Comparing methods with experiment: lattice constant a

C15 Laves phase CeIr2. Measurements give 7.581 Å (single crystal, single-crystal X-ray diffraction) and 7.571 Å (C15 Cu2Mg type). Calculations give 7.583 Å with r2SCAN, 7.482 Å with LDA and 7.632 Å with HSE06.

Er2NiAs2 (P63/mmc). In the lab it is 4.083 Å (powder, X-ray diffraction). Calculations give 4.077 Å with PBE.

Bi3Te2S (P-3m1). Experiment gives 4.316 Å (sulphotsumoite). Calculations give 4.416 Å with rVV10, 4.318 Å with PBE+D3(BJ) and 4.324 Å with r2SCAN+rVV10.

ErNi9In2 (P4/mbm). In the lab it is 8.19 Å (YNi9In2 type). Calculations give 8.209 Å with PBE.

type-I clathrate K4Si23. In the lab it is 10.3 Å (single crystal) and 10.275 Å (clathrate I). Calculations give 10.28 Å with HSE06, 10.29 Å with r2SCAN and 10.19 Å with LDA.

CsYbF3 (Pm-3m). Experiment gives 4.613 Å (powder). Calculations give 4.426 Å with r2SCAN.

GdAuIn (P-62m). Measurements give 7.7 Å (Fe2P type, X-ray powder diffraction) and 7.698 Å (diffraction). Calculations give 7.78 Å with PBE.

PdIn (Pm-3m). Measurements give 3.246 Å (CsCl type), 3.249 Å (B2) and 3.22 Å (CsCl type). Calculations give 3.269 Å with PBE0, 3.214 Å with LDA and 3.27 Å with HSE06.

Tl2Ba2CaCu2O8 (I4/mmm). Measurements give 3.855 Å (some Tl/Ca site mixing), 3.85 Å and 3.856 Å (Tl-2212, tetragonal I4/mmm, single crystal, X-ray diffraction). Calculations give 3.865 Å with PBE0, 3.846 Å with r2SCAN and 3.763 Å with LDA.

2H-MoS2 (P63/mmc). In the lab it is 3.16 Å (molybdenite type (C7)), 3.162 Å (2H-MoS2 type) and 3.15 Å (2H). Calculations give 3.215 Å with rVV10, 3.167 Å with rev-vdW-DF2 and 3.173 Å with r2SCAN+rVV10.

SiO2 (P213). In the lab it is 7.16 Å (β-cristobalite), 7.12 Å (high-cristobalite, high-temperature form) and 7.18 Å (cubic). Calculations give 7.174 Å with PBEsol, 7.098 Å with r2SCAN and 7.236 Å with PBE.

SmH3O3 (P63/m). Experiment gives 6.368 Å, 6.36 Å (hexagonal) and 6.35 Å (hexagonal). Calculations give 6.449 Å with PBE.

hexagonal Laves phase MgIr2. Experiment gives 5.169 Å (diffraction). Calculations give 5.164 Å with r2SCAN.

MgGa2 (P63/mmc). Experiment gives 4.343 Å (diffraction). Calculations give 4.291 Å with r2SCAN.

Pd5InAs (P4/mmm). Experiment gives 3.986 Å (powder XRD) and 3.987 Å (powder XRD). Calculations give 3.988 Å with PBEsol, 4.051 Å with PBE and 4.013 Å with r2SCAN.

VFe2Al (Fm-3m). Experiment gives 5.762 Å (L2_1), 5.763 Å (powder X-ray diffraction), 5.761 Å (L2_1) and 5.76 Å. Calculations give 5.658 Å with r2SCAN, 5.64 Å with PBEsol and 5.701 Å with PBE.